MS2 predicts that TiGeSi2O8 (Imm2) has a computed band gap of 2.3 eV.

LDA gives Sr3SiS (P3m1) (remark: doubtful: it includes the strain energy of another functional's geometry) an energy of formation of -0.8 eV per atom.

PET-OMat-S (machine-learned potential) gives cubic dititanium carbide (+1% equibiaxial strain in (001)) a volume of 14 Å³ per atom.

As measured, CsCuCl3 (phase not stated) has an ordered moment of 0.58 μB (for Cu, 4.2 K, neutron diffraction). PBEsol gives high-temperature hexagonal cesium trichlorocuprate(II) (P63/mmc) a density of states within about 0.2 eV of the Fermi level of 0.836 states/eV per atom, a spin polarisation near the Fermi level of -95.64 % and a largest spin moment on one atom of 0.541 μB.

WC gives LaLu2ScO6 (P3m1) (remark: doubtful) a hole mass (harmonic mean over directions) of 1.354 m_e.

PBEsol gives Fe2Co3Ni3 (P4mm) a volume of 11 Å³ per atom.

r²SCAN+SOC gives BaSrHfSnO6 (Pmmm) a volume of 14 Å³ per atom.

SCAN gives Mg2Co3Cu3C2 (P-4m2) (at 2.5 GPa) a density of states within about 0.2 eV of the Fermi level of 0.523 states/eV per atom.

As measured, Re (P63/mmc) has a volume of 14.71 Å³/atom (diffraction). PET-MAD-S 1.6 (machine-learned potential) predicts that fcc rhenium has a volume of 15 Å³ per atom.

r2SCAN predicts that OsRuB4 (Pmm2) ((001) biaxial strain, ε_∥ = +2%, ε_⊥ = 0) has a density of states within about 0.2 eV of the Fermi level of 0.192 states/eV per atom, an energy relative to the unstrained cell of 15.59 meV/atom and a mean in-plane stress, positive in tension of 13.15 GPa.

vdW-DF-cx gives HfPd2Te4Se2 (P3m1) (-1.6% biaxial strain in the (0001) plane) a density of states within about 0.2 eV of the Fermi level of 0.494 states/eV per atom.

PBE gives LuNi3Al9 (R32) a net moment of 0.0 μB per atom.